DFT results

1. LiCd₂InSe₄ (I-42m), (001) in-plane biaxial strain of -1.5%: r2SCAN volume 27.3 Å3/atom
2. Sr₃Sc₃Ge₂NbO₁₄ (P321): MACE-MPA-0 (machine-learned potential) (remark: without LO-TO splitting) highest phonon wavenumber at q = 0 (without LO–TO splitting) 735 cm^-1
3. NbSn₂Se₂S₄ (C2/m), (001) in-plane biaxial strain of +1.5%: rVV10 volume 24.6 Å3/atom
4. CaMnO₃ (calcium manganate) (Cmcm): LDA+U electron effective mass 1.32 m0
5. SrCaSnPbTe4 (P2/m): PBEsol softest optical mode frequency at q = 0 (negative if unstable) 36.28 cm^-1
6. Mo₃S₄Se₂ (Cm), under biaxial strain of +3% in the (001) plane, other dimensions fixed: PET-OMat-S+D3(BJ) (machine-learned potential) strain-induced change in total energy 14.57 meV per atom, average in-plane normal stress (+ tensile, − compressive) 4.091 GPa
7. SnSi₄CGe₄ (I-4m2): GFN1-xTB (tight binding) electronic density of states near the Fermi level (within about 0.2 eV) 0.047 states/eV per atom
8. YScCO (R-3m): HSE06 computed minimum direct band gap 1.096 eV
9. C₆Cl₄S₄ (P2₁/c), +2.4% strain along the [001] axis, no transverse cell relaxation: r²SCAN+D3(BJ) electron effective mass 1.43 m0
10. Al₂AgAuO₄ (P-6m2): HSE12s computed minimum direct band gap 2.922 eV
11. Pd₃Tl₂SeS (R3m): BLYP (remark: doubtful: it includes the strain energy of another functional's geometry) formation energy from the elements -0.20 eV/atom
12. Ca₂Au₅Al₂ (P4/mmm): optPBE-vdW computed band gap 0.00 eV
13. TaNb₂Se₆H₃ (Cc): r²SCAN+D3(BJ) electron effective mass 0.62 m0
14. ZrPt4S7Se3 (P3m1), +1.6% biaxial strain in the (0001) plane: rev-vdW-DF2 computed band gap 0.00 eV
15. IrNi₃Ge₂ (P3m1): PET-OMat-S (machine-learned potential) bulk elastic modulus 173 GPa
16. Y₃RuSn₃Ge₂ (P-62m): PET-MAD-S 1.6 (machine-learned potential) elastic stiffness constant C44 42.86 GPa, Voigt-Reuss-Hill Poisson ratio ν_VRH 0.339, longitudinal sound velocity v_l (polycrystalline) 4.033 km/s, transverse sound velocity v_t of the polycrystalline aggregate 1.992 km/s, θ_D from elastic constants 236.7 K
17. NbSnPtS6 (R3): PET-OMat-S (machine-learned potential) (remark: doubtful: it includes the strain energy of another functional's geometry) formation energy from the elements -0.49 eV/atom
18. 1T-titanium ditelluride: HISS electronic density of states near the Fermi level (within about 0.2 eV) 0.240 states/eV per atom, average band velocity magnitude at E_F 4.576 10⁵ m/s
19. NiPtBi₃ (P2₁/m), uniaxially strained by -0.75% along [001]: SG4 electronic density of states near the Fermi level (within about 0.2 eV) 0.527 states/eV per atom
20. LaB₄C₄ (P-6m2): N12 electronic density of states near the Fermi level (within about 0.2 eV) 0.420 states/eV per atom
21. SnSi₅ (P2/c): GFN1-xTB (tight binding) (remark: without LO-TO splitting) highest phonon wavenumber at q = 0 (without LO–TO splitting) 470 cm^-1
22. Ga₂Al₂AsSb₃ (Fmm2), ordered variant in Aem2: PBEsol relative energy E_rel (reference: Pmm2 ordering) -3.015 meV per atom
23. Ca₂Nb₂O₇ (calcium pyroniobate) (C2/m), (001) in-plane biaxial strain of +1%: r2SCAN volume 16.2 Å3/atom [experiment: unstrained Ca2Nb2O7 (Pna21): volume = 12.72 Å³/atom (diffraction)]
24. Cr₅Ir (P4/mmm), (100) in-plane biaxial strain of -2%: PBEsol total magnetic moment per atom 0.00 Bohr magnetons per atom
25. Sr₆N₂BiP (Fm-3m): PET-OMAD-S+D3(BJ) (machine-learned potential) (remark: without LO-TO splitting) highest phonon wavenumber at q = 0 (without LO–TO splitting) 454 cm^-1
26. CsCl-type uranium arsenide: LDA electronic density of states near the Fermi level (within about 0.2 eV) 2.899 states/eV per atom, average band velocity magnitude at E_F 1.412 10⁵ m/s, spin polarisation near the Fermi level 75.65 %, maximum local spin moment 1.938 μ_B [experiment: UAs (phase not stated): ordered moment = 1.93 μB (for U, 78 K, neutron diffraction)]
27. MoW₂Ge (Ama2), fixed MoCr₂Ge cell: mBEEF computed band gap 0.00 eV
28. Ru₂IrO₆ (P-3m1), under biaxial strain of +1.6% in the (0001) plane, other dimensions fixed: r2SCAN computed band gap 0.00 eV
29. BaMoS4 (I41/a), +2.4% biaxial strain in the (001) plane, other dimensions held: HSE06 computed minimum direct band gap 2.061 eV, strain-induced change in total energy 6.177 meV per atom, average in-plane normal stress (+ tensile, − compressive) 1.463 GPa
30. NbMoTe₄ (R3m), 1.5 GPa: OFR2 computed band gap 0.00 eV
31. Mg₃Nb₂Se₈ (C2/m): HSE06 computed minimum direct band gap 2.182 eV
32. FePtSi (P6₃/mmc), fixed FeNiSi cell: LDA electronic density of states near the Fermi level (within about 0.2 eV) 0.938 states/eV per atom, maximum local spin moment 0.000 μ_B